First-principles data

| Compound | Symmetry | Case | Theory | Remark | Result | lab value |
|---|---|---|---|---|---|---|
| cassiterite (tin dioxide) | - | - | SevenNet-l3i5 (machine-learned potential) | without LO-TO splitting | top zone-centre optical mode 724 cm⁻¹ | highest zone-centre phonon 782 cm⁻¹ (rutile, single crystal, B2g) |
| SrCaNb2O6 | P4/mmm | - | SevenNet-0 (machine-learned potential) | - | C44 38.82 GPa | - |
| Sc4InN5 | C2/m | - | PBE | - | ΔHf -1.44 eV atom⁻¹ | - |
| tetragonal BTO | No. 99 | under biaxial strain of +0.75% in the (001) plane | rigid-ion Morse (force field) | doubtful | strain energy Es 0.885 meV/atom; average in-plane stress (tensile positive) 1.520 GPa | - |
| monoclinic Cr₃MoAs₄ | No. 10 | - | rev-vdW-DF2 | doubtful: it includes the strain energy of another functional's geometry | ΔHf -0.08 eV atom⁻¹ | - |
| tetragonal dihafnium nitride (Hf₂N) | No. 136 | under biaxial strain of +3.6% in the (001) plane | PBEsol | - | strain component in the direction normal to (001) -1.647 % | - |
| HfZrO4 | P4/mmm | - | revTPSS | - | calculated minimum vertical band gap 3.468 eV | - |
| hexagonal PtSTe | No. 186 | - | PBE+D3(BJ) | - | electronic density of states near the Fermi level (within about 0.2 eV) 0.535 states/eV per atom | - |
| rhombohedral ordered Ga₀.₅Al₁.₅O₃ | No. 146 | +2.4% equibiaxial strain in (0001), other strain components zero | PBEsol | - | calculated minimum vertical band gap 3.884 eV | Ga0.5Al1.5O3 (alloy, R-3c): band gap 7.88 eV (film, XPS energy-loss onset) |
| trigonal Au₃In₄Sn₂ | No. 164 | - | PET-OMat-S (machine-learned potential) | - | atomic volume 25.2 A^3/atom | - |
| tetragonal InGa₂N₃ | No. 119 | +2% strain along the [001] axis, no transverse cell relaxation | LDA | - | calculated E_gap 0.58 eV | - |
| Li2ClBr | Amm2 | - | PBEsol | - | ΔHf -1.68 eV atom⁻¹ | - |
| Cu3Au-type AuAg₃ | - | cell parameters taken from MgAg₃ | PBE+SOC | doubtful | ⟨vF⟩ 10.22 10⁵ m/s | - |
| tetragonal SrNbO₃ | No. 127 | cell parameters taken from SrRuO₃ | PBE | - | electronic density of states near the Fermi level (within about 0.2 eV) 0.247 states/eV per atom | - |
| InAgO | Cmme | - | PBE | - | electronic density of states near the Fermi level (within about 0.4 eV) 0.134 states/eV per atom | - |
| 1T-chromium ditelluride | No. 164 | - | LDA | - | electronic density of states near the Fermi level (within about 0.2 eV) 0.543 states/eV per atom; ⟨vF⟩ 4.745 10⁵ m/s; spin polarisation near the Fermi level 56.08 %; maximum site-projected spin moment 2.540 μB | - |
| cubic RhCoCuAl | No. 216 | - | PBEsol | - | net magnetization 0.26 μB per atom | - |
| WTe2 | - | sheet | PW91 | - | electron affinity (EA) 3.72 eV | - |
| monoclinic ordered Sn₀.₂₅Ge₀.₅Si₀.₂₅O₂ | No. 12 | under biaxial strain of +3% in the (001) plane | PBE0@PBE | - | calculated E_gap 4.33 eV | - |
| wurtzite zinc sulphide | No. 186 | under biaxial strain of -0.75% in the (101̄0) plane | PET-MAD-S 1.6 (machine-learned potential) | - | atomic volume 19.4 A^3/atom | unstrained ZnS (P63mc): volume 19.81 Å³/atom (diffraction) |
| Ba3SrSi8 | Cmmm | - | PBEsol | - | d_max from Sr to its first coordination shell 3.426 Å | - |
| tetragonal ordered Sr₀.₅Ca₀.₅MnBi₂ | No. 99 | - | PBEsol | not the ground state | net magnetization 0.99 μB per atom | - |
| monoclinic Mg₃ZnCd₂S₃Se₃ | No. 8 | - | r2SCAN | - | lattice parameter a 7.129 Å; b-axis length 12.37 Å; unit cell dimension c 7.108 Å; density ρ 3.912 g/cc; mean nearest-neighbour (NN) spacing 2.459 Å; conventional-cell β 109.4 deg | - |
| monoclinic CoPdNi₂Si₈ | No. 8 | - | r2SCAN | - | minimum distance from Si to its nearest neighbors 2.291 Å; d_max from Si to its first coordination shell 2.941 Å | - |